DFT results

Q: What does DFT-r2SCAN give for Al$_2$AsP in P$\bar{4}$m2, No. 115?
A: The D$_{calc}$ is 3.067 g/cc, the mean NN distance is 2.400 Å, the lattice constant a is 3.940 Å, the cell parameter along the c axis is 5.574 Å and the average P-site bond length (4 nearest neighbors) is 2.387 Å.

Task: estimate the DFT-PBEsol result for In$_8$NAs$_4$Sb$_3$ in P3m1, No. 156.
Answer: D$_{calc}$ 5.754 g/cc, mean NN distance 2.596 Å, lattice constant a 4.316 Å, cell parameter along the c axis 28.59 Å and average first-shell bond length around the In site 2.651 Å

Q: What does DFT-PBEsol give for Cd5S3Se2 in Cm?
A: The D$_{calc}$ is 5.212 g/cc, the mean NN distance is 2.543 Å, the lattice constant a is 13.90 Å, the cell parameter along the b axis is 4.190 Å, the cell parameter along the c axis is 10.26 Å and the β (conventional cell) is 119.6 °.

Q: What does DFT-PBE give for CoF$_2$ (cobalt fluoride) in P4$_2$/mnm, No. 136?
A: The D$_{calc}$ is 4.485 g/cc, the mean NN distance is 2.027 Å, the lattice constant a is 4.729 Å, the cell parameter along the c axis is 3.209 Å and the average Co-site bond length (6 nearest neighbors) is 2.060 Å.
Experimentally, it has a density of 4.43 g/cm³ and a = 4.669, c = 3.196 Å (rutile).

Task: estimate the DFT-PBE result for BiAlO$_3$ (bismuth aluminum oxide) in R$\bar{3}$c, No. 167.
Answer: D$_{calc}$ 8.518 g/cc, mean NN distance 2.024 Å, lattice constant a 5.415 Å, cell parameter along the c axis 13.08 Å and average Bi-site bond length (3 nearest neighbors) 2.391 Å
As measured, BiAlO3 (perovskite, R3c) has a density of 8.201 g/cm³ (from unit-cell volume).

Q: What does DFT-PBE give for PdCuIn$_4$ intermetallic in I422, No. 97?
A: The D$_{calc}$ is 8.463 g/cc, the mean NN distance is 2.822 Å, the lattice constant a is 6.726 Å, the cell parameter along the c axis is 5.459 Å and the average Pd-site bond length (10 nearest neighbors) is 2.841 Å.

Q: What does DFT-PBEsol give for KSrHfBiO6 in F-43m (+0.75% biaxial strain in the (001) plane)?
A: The D$_{calc}$ is 7.093 g/cc, the mean NN distance is 2.236 Å, the shortest center-to-vertex distance in the Bi coordination polyhedron is 2.070 Å, the maximum distance from Bi to its first-shell neighbors is 2.093 Å and the out-of-plane strain normal to (001) is -0.293 %.

Q: What does DFT-PBEsol give for Fe$_2$SbBr in R$\bar{3}$m, No. 166?
A: The D$_{calc}$ is 6.408 g/cc, the mean NN distance is 2.651 Å, the lattice constant a is 4.107 Å, the cell parameter along the c axis is 16.68 Å and the average Sb-site bond length (6 nearest neighbors) is 2.508 Å.

Q: What does DFT-PBEsol give for NbSiC$_2$ in R3m, No. 160?
A: The D$_{calc}$ is 4.958 g/cc, the mean NN distance is 1.954 Å, the lattice constant a is 3.185 Å, the cell parameter along the c axis is 16.59 Å and the average Nb-site bond length (4 nearest neighbors) is 2.073 Å.

Q: What does DFT-PBE give for NiAs-type NiTe in P63/mmc?
A: The D$_{calc}$ is 8.317 g/cc, the mean NN distance is 2.660 Å, the lattice constant a is 4.030 Å, the cell parameter along the c axis is 5.290 Å and the average Ni-site bond length (8 nearest neighbors) is 2.668 Å.
In the lab, it shows a density of 8.08 g/cm³ (NiAs type, powder, pycnometry) and a = 3.96, c = 5.35 Å (293 K).

Q: What does DFT-PBEsol give for Os$_3$Ga intermetallic in Fm$\bar{3}$m, No. 225?
A: The D$_{calc}$ is 18.84 g/cc, the mean NN distance is 2.636 Å, the lattice constant a is 6.089 Å and the average Os-site bond length (8 nearest neighbors) is 2.636 Å.

Task: estimate the DFT-PBE result for Hg$_2$B (mercury boride) in P4$_2$/mnm, No. 136.
Answer: D$_{calc}$ 11.78 g/cc, mean NN distance 2.335 Å, lattice constant a 5.842 Å, cell parameter along the c axis 3.403 Å and average Hg-site bond length (3 nearest neighbors) 2.427 Å

Task: estimate the DFT-PBEsol result for cubic antiperovskite Ca$_3$PbO.
Answer: D$_{calc}$ 5.164 g/cc, mean NN distance 2.598 Å, lattice constant a 4.798 Å and average Ca-site bond length (2 nearest neighbors) 2.399 Å
Experiment gives it a = 4.85 Å (single crystal, 295 K, single-crystal X-ray diffraction).

Q: What does DFT-PBE give for Sn$_2$Si$_3$ (tin silicide) in R3m, No. 160?
A: The D$_{calc}$ is 4.055 g/cc, the mean NN distance is 2.541 Å, the lattice constant a is 4.206 Å, the cell parameter along the c axis is 51.58 Å and the average Sn-site bond length (4 nearest neighbors) is 2.602 Å.

Task: estimate the PBE+D3(BJ) result for Sb in Pm$\bar{3}$m, No. 221 (starting from the Pm-3m structure).
Answer: D$_{calc}$ 7.053 g/cc, mean NN distance 3.060 Å, lattice constant a 3.060 Å and minimum Sb–neighbor distance d$_{min}$ 3.060 Å
As measured, it has a = 3.16 Å (diffraction). As measured, Sb (rhombohedral, R-3m) has a density of 6.7 g/cm³ (293 K).

Q: What does DFT-PBE give for B2 AgMg in Pm$\bar{3}$m, No. 221?
A: The D$_{calc}$ is 5.929 g/cc, the mean NN distance is 2.886 Å, the lattice constant a is 3.333 Å and the average Mg-site bond length (8 nearest neighbors) is 2.886 Å.
Measurements on it find a density of 6.111 g/cm³ (beta', single crystal, 77 K) and a = 3.311 Å (diffraction).

Q: What does DFT-r2SCAN give for Al$_4$NP$_2$Sb in P$\bar{4}$m2, No. 115?
A: The D$_{calc}$ is 3.326 g/cc, the mean NN distance is 2.267 Å, the lattice constant a is 3.821 Å, the cell parameter along the c axis is 10.45 Å and the average Al-site bond length (4 nearest neighbors) is 2.333 Å.

Q: What does DFT-PBEsol give for TaRuO$_4$ (tantalum ruthenium oxide) in Pmn2$_1$, No. 31?
A: The D$_{calc}$ is 8.596 g/cc, the mean NN distance is 1.927 Å, the lattice constant a is 3.078 Å, the cell parameter along the b axis is 9.381 Å, the cell parameter along the c axis is 4.630 Å and the average Ru-site bond length (6 nearest neighbors) is 2.013 Å.

Task: estimate the DFT-PBEsol result for Ge$_3$Sn$_3$N$_8$ in P$\bar{6}$, No. 174.
Answer: D$_{calc}$ 5.732 g/cc, mean NN distance 1.897 Å, lattice constant a 8.412 Å, cell parameter along the c axis 3.243 Å and average Sn-site bond length (4 nearest neighbors) 2.028 Å

Q: What does DFT-PBEsol give for TeO2 in P43212?
A: The D$_{calc}$ is 6.127 g/cc, the lattice constant a is 4.820 Å and the cell parameter along the c axis is 7.446 Å.
Experiment gives it a density of 5.99 g/cm³ (paratellurite, 298 K) and a = 4.81, c = 7.613 Å (paratellurite, tetragonal).

Q: What does DFT-PBEsol give for In$_2$BSb$_3$ in Imm2, No. 44?
A: The D$_{calc}$ is 5.977 g/cc, the mean NN distance is 2.466 Å, the lattice constant a is 4.221 Å, the cell parameter along the b axis is 12.84 Å, the cell parameter along the c axis is 6.210 Å and the average B-site bond length (4 nearest neighbors) is 2.346 Å.

Task: estimate the DFT-PBE result for ScLuAl$_2$O$_6$ (scandium lutetium aluminum oxide) in P$\bar{3}$m1, No. 164.
Answer: D$_{calc}$ 5.519 g/cc, mean NN distance 1.937 Å, lattice constant a 3.324 Å, cell parameter along the c axis 11.63 Å and average Lu-site bond length (6 nearest neighbors) 2.215 Å

Q: What does DFT-PBEsol give for TlI-type AgCl in Cmcm, No. 63?
A: The D$_{calc}$ is 6.172 g/cc, the mean NN distance is 2.689 Å, the lattice constant a is 3.691 Å, the cell parameter along the b axis is 10.88 Å, the cell parameter along the c axis is 3.839 Å and the minimum Ag–neighbor distance d$_{min}$ is 2.689 Å.
When AgCl (face centered cubic, Fm-3m) is measured, the density is 5.56 g/cm³.

Task: estimate the DFT-PBE result for Ge-I.
Answer: D$_{calc}$ 5.053 g/cc, mean NN distance 2.494 Å, lattice constant a 5.759 Å and average Ge-site bond length (4 nearest neighbors) 2.494 Å
Experiment gives it a density of 5.323 g/cm³ (diamond cubic, 293 K) and a = 5.66 Å.

Q: What does DFT-PBEsol give for YRu$_3$Si$_2$ (yttrium ruthenium silicide) in P6/mmm, No. 191?
A: The D$_{calc}$ is 7.876 g/cc, the mean NN distance is 2.534 Å, the lattice constant a is 5.487 Å, the cell parameter along the c axis is 3.625 Å and the average Si-site bond length (6 nearest neighbors) is 2.407 Å.

Task: estimate the DFT-PBE result for Co$_2$RuSi$_6$ (cobalt ruthenium silicide) in P$\bar{3}$m1, No. 164.
Answer: D$_{calc}$ 5.269 g/cc, mean NN distance 2.308 Å, lattice constant a 3.802 Å, cell parameter along the c axis 9.752 Å and average Ru-site bond length (8 nearest neighbors) 2.468 Å

Q: What does DFT-PBE give for SrCaZrTiO$_6$ in F$\bar{4}$3m, No. 216?
A: The D$_{calc}$ is 4.606 g/cc, the mean NN distance is 2.149 Å and the lattice constant a is 8.058 Å.

Task: estimate the DFT-PBE result for Pd$_3$Cu intermetallic in Pmmm, No. 47.
Answer: D$_{calc}$ 10.89 g/cc, mean NN distance 2.697 Å, lattice constant a 2.762 Å, cell parameter along the b axis 3.855 Å, cell parameter along the c axis 5.481 Å and average Pd-site bond length (12 nearest neighbors) 2.747 Å

Q: What does DFT-PBE give for W6PtAl in Pm-3 (+1.5% biaxial strain in the (001) plane)?
A: The D$_{calc}$ is 16.99 g/cc, the mean NN distance is 2.572 Å, the shortest center-to-vertex distance in the W coordination polyhedron is 2.459 Å, the maximum distance from W to its first-shell neighbors is 3.111 Å and the out-of-plane strain normal to (001) is -0.708 %.

Task: estimate the DFT-PBEsol result for Nb$_6$CN$_5$ in C2/m, No. 12.
Answer: D$_{calc}$ 8.345 g/cc, mean NN distance 2.161 Å, lattice constant a 5.391 Å, cell parameter along the b axis 9.337 Å, cell parameter along the c axis 5.359 Å and β (conventional cell) 109.4 °

Task: estimate the DFT-PBEsol result for LiScVS$_4$ (lithium scandium vanadium sulfide) in P2/m, No. 10.
Answer: D$_{calc}$ 3.112 g/cc, mean NN distance 2.423 Å, lattice constant a 5.950 Å, cell parameter along the b axis 3.460 Å, cell parameter along the c axis 6.284 Å and β (conventional cell) 107.6 °

Task: estimate the DFT-PBEsol result for InGa$_3$As$_4$ (indium gallium arsenide) in Pm, No. 6.
Answer: D$_{calc}$ 5.341 g/cc and mean NN distance 2.480 Å